Simulation summary

LaRbO2 in R-3m, No. 166 (at a pressure of 10 GPa) was studied in HSE06+D3(BJ), where its calculated direct band gap equals 2.825 eV. Ta3VO10 in Pm, No. 6 (+2% isotropic strain within the (001) plane) was studied in PBE0, where its calculated direct band gap equals 3.707 eV. ordered NaCl0.5I0.5 in Amm2, No. 38 was studied in PW91, where its calculated direct band gap equals 3.350 eV. Within PBEsol0, Pb2ZrTiO6 in P4/mmm, No. 123 (cell parameters taken from Ba2ZrTiO6) is found to have a calculated direct band gap of 3.569 eV. Within HSE06@PBE, Si5Ge7 in Cm (at 3 GPa) is found to have a calculated direct band gap of 0.782 eV. Within DFT-PBEsol, Ba2ZrSnO6 in P4/mmm, No. 123 is found to have a calculated direct band gap of 3.480 eV. Experimentally, BaZr0.5Sn0.5O3 (alloy, Pm-3m) has a band gap of 4.2 eV (UV-vis diffuse reflectance at room temperature). Mg4CdZnO6 in P2/m (at 8 GPa) was studied in DFT (LDA) (remark: doubtful: the cell isn't fully relaxed), where its calculated direct band gap equals 2.737 eV. Within HSE06@PBE, Zn2SSe in P-4m2 (+0.75% biaxial strain in the (110) plane) is found to have a calculated direct band gap of 2.440 eV. Within PBE0@PBE, InGaAl2N4 in P3m1, No. 156 (+3% axial strain along [0001] at fixed cross-section) is found to have a calculated direct band gap of 2.650 eV. ordered Cd0.5Zn0.5Te in P-4m2, No. 115 (-1.2% isotropic strain within the (110) plane) was studied in DFT-PBEsol, where its calculated direct band gap equals 0.826 eV. Within HSE06@PBE, Cs2Nb2I3Br3 in Amm2, No. 38 (+0.5% isotropic strain within the (001) plane) is found to have a calculated direct band gap of 1.639 eV. Within HSE06+D3(BJ), GeS2 in Ibam, No. 72 (+2.4% isotropic strain within the (001) plane) is found to have a calculated direct band gap of 3.288 eV. PbSiC2 in P3m1, No. 156 (-3% isotropic strain within the (0001) plane) was studied in HSE06@PBE, where its calculated direct band gap equals 1.091 eV. Within r2SCAN+rVV10, PbV2O6 in C2/m (+1% biaxial strain in the (001) plane) is found to have a calculated direct band gap of 2.306 eV. When unstrained PbV2O6 (Pnma) is measured, the band gap is 2.6 eV. Within DFT-PBEsol, NaBiS2 in R-3m, No. 166 (+0.8% isotropic strain within the (0001) plane) is found to have a calculated direct band gap of 1.496 eV. Experimentally, NaBiS2 (alloy, Fm-3m) has a band gap of 1.4 eV (nanostructure, optical absorption). Within PBE+SOC, a free-standing 2D crystal of SnGe5S3Se3 is found to have a calculated direct band gap of 1.088 eV. Within DFT-PBEsol, ordered In0.5Sc0.5N in P3m1, No. 156 is found to have a calculated direct band gap of 1.440 eV. Within DFT-PBEsol, Ga6P5As in P3m1, No. 156 is found to have a calculated direct band gap of 1.258 eV. Within HSE06@PBE, Ga8Te2Se3S3 in P3m1, No. 156 is found to have a calculated direct band gap of 0.728 eV. HfZrSi2O8 in I-4m2, No. 119 (-3% isotropic strain within the (001) plane) was studied in PBE0@PBE, where its calculated direct band gap equals 8.503 eV. Within B3PW91, rock-salt CaS (+6.75% shear, axes [110] and [001]) is found to have a calculated direct band gap of 4.968 eV. When unstrained CaS (Fm-3m) is measured, the smallest direct gap is 5.3 eV. A sheet of GaTe was studied in PBEsol+D3(BJ), where its calculated direct band gap equals 2.170 eV. Within HSE06@PBE, CsRbCa2I6 in P4/mmm, No. 123 is found to have a calculated direct band gap of 4.838 eV. Within GW (G0W0 from PBEsol), CuGaCl4 in P2/m, No. 10 is found to have a calculated direct band gap of 1.894 eV. perovskite KZnF3 in Pm-3m was studied in LDA+U, where its calculated direct band gap equals 5.511 eV. Within DFT (LDA), hexagonal La2O3 in P-3m1, No. 164 is found to have a calculated direct band gap of 3.822 eV. When La2O3 (C-form, Ia-3) is measured, the optical gap is 5.6 eV (film, onset of strong absorption, UV absorption edge). Within DFT (LDA), a sheet of SnSSe is found to have a calculated direct band gap of 0.986 eV. In2SeS in P-6m2 (+1% biaxial strain in the (0001) plane) was studied in vdW-DF-C09, where its calculated direct band gap equals 0.273 eV. Within mBJ, HfSiO4 in Cmmm, No. 65 (cell parameters taken from TiSiO4) is found to have a calculated direct band gap of 3.466 eV. In4N3Cl3 in Cm (+0.5% biaxial strain in the (001) plane) was studied in DFT-PBE (remark: doubtful: the gap is so narrow that the bands may be crossed or inverted), where its calculated direct band gap equals 0.342 eV. Within HSEsol, Mg2GeSiN4 in Pc (+3% shear strain between [100] and [010]) is found to have a calculated direct band gap of 5.019 eV. InGa2AlP4 in Cm, No. 8 (-2% isotropic strain within the (010) plane) was studied in DFT-PBE, where its calculated direct band gap equals 1.478 eV.